DFT results

Q: What does r2SCAN+D4 give for Cu2SiS3 [Imm2]?
A: The calculated band gap E_g is 0.43 eV.
As measured, Cu2SiS3 (phase not stated) has a band gap of 2.56 eV.

Q: What does TM give for Ti3Ir2NiAl3 [P-62m]?
A: The calculated band gap E_g is 0.00 eV.

Q: What does TASK give for YGa2AlN4 [Pmm2] (lattice fixed to that of ScGa2AlN4)?
A: The calculated band gap E_g is 3.04 eV.

Q: What does BEEF-vdW give for CsKPdCl4 [Pmmm] (+3% biaxial (001) strain at constant perpendicular cell length)?
A: The calculated band gap E_g is 1.48 eV.

Q: What does DFT-HSE06 give for LaAgSi2 [Cmcm]?
A: The calculated band gap E_g is 0.00 eV.

Task: estimate the PBEsol+U result for pyrochlore Lu2V2O7 (+2.4% uniaxial deformation along [110]).
Answer: calculated band gap E_g 1.29 eV

Q: What does MS-B86bl give for Pb4SnSTe4 [R-3m] (biaxially strained by -1% in the (10-10) plane)?
A: The calculated band gap E_g is 0.41 eV.

Task: estimate the WC result for NaAuS2 [C2/m] (remark: doubtful: the gap is so narrow that the bands may be crossed or inverted).
Answer: calculated band gap E_g 0.13 eV

Task: estimate the r2SCAN+D3(BJ) result for β-NbNO.
Answer: calculated band gap E_g 1.98 eV
As measured, NbNO (P21/c) has a band gap of 2.1 eV (film).

Q: What does DFT-HSE06 give for MgPb2S2Se [I4/mmm] (P = 8 GPa)?
A: The calculated band gap E_g is 1.31 eV.

Q: What does DFT-HSE06 give for Pb3SO4I2 [Amm2]?
A: The calculated band gap E_g is 2.00 eV.

Task: estimate the DFT-r2SCAN result for KLaSnF6 [P3].
Answer: calculated band gap E_g 4.43 eV

Task: estimate the BEEF-vdW result for PbOsF6 [R-3].
Answer: calculated band gap E_g 0.00 eV

Q: What does DFT-r2SCAN give for Sr2HgO3 [R-3m] (on the lattice of Ba2HgO3)?
A: The calculated band gap E_g is 2.21 eV.

Q: What does DFT-HSE06 give for YHfPtPd [F-43m]?
A: The calculated band gap E_g is 0.00 eV.

Task: estimate the TPSSh result for Pb2TiSiO6 [P4/mmm].
Answer: calculated band gap E_g 1.62 eV